Ba₃FeMn₂O₉ (#156) was studied in hybrid DFT (HSE06), where its calculated energy gap equals 0.00 eV.

Within AM05, Fe₂Ni (#71) is found to have a calculated energy gap of 0.00 eV.

Within DFT (r2SCAN), CaHfO₅Si (#15) is found to have a calculated energy gap of 5.65 eV.

Ag₃AsS₄ (#121) was studied in r²SCANh, where its calculated energy gap equals 1.41 eV.

STe₃Zn₄ (#156) was studied in hybrid DFT (HSE06), where its calculated energy gap equals 1.40 eV.

Within hybrid DFT (HSE06), AcCsSe₂ (#194) is found to have a calculated energy gap of 3.33 eV.

AgCdAlTe3 (Cm) (+1.6% biaxial strain in the (001) plane) was studied in hybrid DFT (HSE06), where its calculated energy gap equals 1.26 eV.

Al₃CuP₂Se₂ (#115) was studied in ωB97X, where its calculated energy gap equals 6.58 eV.

Pt₃S₃Se₂Te (#156) was studied in DFT (LDA), where its calculated energy gap equals 0.00 eV.

Within HSEsol, Al₄CuPt₂ (#12) is found to have a calculated energy gap of 0.00 eV.

IMgSbTe₂ (#12) was studied in DFT (r2SCAN), where its calculated energy gap equals 1.47 eV.

Within hybrid DFT (HSE06), AsBIn₂P₂ (#8) is found to have a calculated energy gap of 0.71 eV.

Al₅Co₃GeMn₃ (#35) was studied in DFT-PBEsol, where its calculated energy gap equals 0.00 eV.

Within GW (G0W0@r²SCAN), S₂Se₂Sn₅Te (#160) (+0.8% biaxial strain in the (10-10) plane) (remark: doubtful) is found to have a calculated energy gap of 0.18 eV.

FeGaHfPd (#119) (+2.4% shear strain between [001] and [110]) was studied in hybrid DFT (HSE06), where its calculated energy gap equals 0.00 eV.

Mo₃S₂Te₄ (#156) (at 3 GPa) was studied in HSE06+D3(BJ), where its calculated energy gap equals 0.00 eV.

Al₃Ga₂N₅ (#44) was studied in DD-RSH-CAM, where its calculated energy gap equals 5.16 eV. Experimentally, Al0.6Ga0.4N (alloy, wurtzite, P63mc) has a band gap of 4.72 eV (film, 295 K, optical transmission).

S₂Se₂SnW (#12) was studied in hybrid DFT (HSE06), where its calculated energy gap equals 0.00 eV.

Within vdW-DF2, Bi₂Se₃ (#12) (at 2 GPa) is found to have a calculated energy gap of 0.15 eV. As measured, Bi2Se3 (tetradymite, R-3m) at ambient pressure has a band gap of 0.27 eV (298 K).

BCsF₂H₂ (#115) (Pmm2 order with 67% unlike pairs) was studied in DFT-PBEsol, where its calculated energy gap equals 4.84 eV.

ReSSe₅W₂ (#8) (-1.5% biaxial strain in the (001) plane) was studied in DFT (LDA), where its calculated energy gap equals 0.00 eV.

CaHf₂Pt₃ (#123) was studied in hybrid DFT (HSE06), where its calculated energy gap equals 0.00 eV.

TiTa3CN3 (P3m1) was studied in DFT (r2SCAN), where its calculated energy gap equals 0.00 eV.

Within HSE03, Hf3Pd2In3 (P-62m) is found to have a calculated energy gap of 0.00 eV.

Within hybrid DFT (HSE06), NaAlAg2Cl6 (R3) (at 6 GPa) is found to have a calculated energy gap of 4.85 eV.

C₄F₁₂O₅Sb₂ (#15) (at 3 GPa) was studied in vdW-DF3-opt1, where its calculated energy gap equals 3.74 eV.

Within HLE17, CaN₂Zr (#129) is found to have a calculated energy gap of 1.83 eV.

Within hybrid DFT (HSE06), CaAuO2 (Cmmm) (remark: doubtful) is found to have a calculated energy gap of 0.35 eV.

Li4Pd2GaAl (P-6m2) was studied in hybrid DFT (HSE06), where its calculated energy gap equals 0.00 eV.

hexagonal Ge2Bi2Te5 (P-3m1) (-2.4% biaxial strain in the (0001) plane) was studied in PBE0@PBE, where its calculated energy gap equals 1.28 eV.

Within sX-LDA, F₁₄In₂SbSc₃ (#44) (at 20 GPa) is found to have a calculated energy gap of 3.75 eV.

Ti2PdAuGa4 (Amm2) was studied in DFT-PBEsol, where its calculated energy gap equals 0.00 eV.